DFT results

In the lab, Ag2SrGeS4 (tetragonal Ag2BaGeS4 type, I-42m) shows a band gap of 1.73 eV (powder, diffuse reflectance). We ran HSE06 on orthorhombic Ag2SrGeS4 [I222, #23] and found that its calculated largest gap near EF is 1.414 eV and its calculated HOMO-LUMO energy gap ΔEHL is 1.414 eV.

We ran PBEsol on Ca-site Sc (Sc_Ca) (15-fold site) in triclinic Ga3Cu8Ca3 [P-1, #2] (1 in 6) and found that its N(E) within ~0.4 eV of EF is 0.439 states/eV per atom.

Experiment gives undoped Nb4Ba5O15 (layered perovskite, P-3m1) a band gap of 3.85 eV. When Nb-site Au (Au_Nb) (6-fold site) in hexagonal perovskite Nb4Ba5O15 (1 in 4) is calculated with HSE06, the calculated largest gap near EF is 3.124 eV and the calculated HOMO-LUMO energy gap ΔEHL is 3.124 eV.

When Ga-site Zn (Zn_Ga) (site 3 of 3) in monoclinic Ga6Ni6Hf [C2/m, #12] (1 in 12) is calculated with HSE06, the N(E) within ~0.4 eV of EF is 0.388 states/eV per atom.